PdPtNi2 in P4mm; MACE-MPA-0 (machine-learned potential); atomic volume 13.4 Å³ per atom
Mg3ZnSn2O8 in R-3m; PET-OMat-S (machine-learned potential); atomic volume 11.7 Å³ per atom
CaZrSb₂Si₂ in #44; DFT (PBEsol); calculated Eg 0.00 eV
GaAl₆SbAs₆ in #8; PET-MAD-S 1.6 (machine-learned potential); E_form -0.52 eV/atom
InGaAl₂Sb₄ in #25, at 2 GPa; PET-OMAD-S (machine-learned potential) (remark: without LO-TO splitting); top zone-centre optical mode 325 1/cm
AuAlOSe in P4/nmm; DFT (PBEsol); atomic volume 15.9 Å³ per atom
Fe3NiSi8 in Pmmm; LAK; density of states within about 0.4 eV of the Fermi energy 0.561 states/eV per atom
Sr₂ZrTiO₆ in #87, +1.5% biaxial strain in the (001) plane; DFT (PBE); cell length a 5.773 angstrom; cell parameter along the c axis 8.089 angstrom; crystallographic density Dx 5.056 g/cm3; average nearest-neighbor distance 2.133 angstrom; minimum distance from Zr to its nearest neighbors 2.083 angstrom; longest Zr bond length in the first coordination shell 2.119 angstrom
antifluorite lithium selenide, +1% biaxial strain in the (110) plane; DFT (PBEsol); strain energy 0.833 meV atom⁻¹; average in-plane stress (tensile positive) 0.779 GPa
WReO₆ in #123, at 6 GPa; vdW-DF-cx; atomic volume 13.2 Å³ per atom
delafossite copper indium oxide, +1.6% biaxial strain in the (11-20) plane; PBEsol+D3; strain energy 5.624 meV atom⁻¹; average in-plane stress (tensile positive) 4.072 GPa
WHfSe₂Te₂ in #187, +2% uniaxial strain along [11-20]; r2SCAN+D3(BJ); cell parameter along the c axis 13.70 angstrom; crystallographic density Dx 8.605 g/cm3; average nearest-neighbor distance 2.691 angstrom; minimum distance from Se to its nearest neighbors 2.572 angstrom; longest Se bond length in the first coordination shell 2.601 angstrom; strain averaged over the two transverse directions -0.720 %
TiTa₂WAl₈ in #44; PET-OMAD-S (machine-learned potential); modulus of rigidity (Hill average) 58.83 GPa; Young's modulus (Voigt–Reuss–Hill average) 153.6 GPa
Ga₂SeS in #187, -1.2% biaxial strain in the (0001) plane; GLLB-SC; directional harmonic mean hole mass ⟨1/mh*⟩⁻¹ 0.450 m_e
Cd₂SeTe in #156; DFT (PBE); atomic volume 32.7 Å³ per atom
TiMoCo4 in F-43m; MACE-MPA-0 (machine-learned potential) (remark: without LO-TO splitting); top zone-centre optical mode 312 1/cm
Ti4IrCu3 in P4/mmm; revPBE; atomic volume 15.0 Å³ per atom
MgScPtSi in #186, -1.5% uniaxial strain along [1-100]; revPBE; density of states within about 0.2 eV of the Fermi energy 0.302 states/eV per atom
WMoS₄ in #187; rev-vdW-DF2; calculated minimum direct energy gap 1.537 eV [observed: WMoS4 (alloy, P63/mmc): smallest direct gap = 1.85 eV (photoluminescence)]
cubic perovskite PbSnO3 in Pm-3m; BLYP; me* 0.20 m_e
hexagonal rubidium antimonide in #194, -1.2% biaxial strain in the (0001) plane; DFT (PBEsol); atomic volume 46.7 Å³ per atom
GeSi7C8 in P3m1; GFN1-xTB (tight binding); atomic volume 11.4 Å³ per atom
MgSnO₂ in #11; HSE06@PBE; calculated minimum direct energy gap 3.286 eV
TiSnPt2S8 in C2/m, +1.2% biaxial strain in the (001) plane; DFT (PBE); atomic volume 22.0 Å³ per atom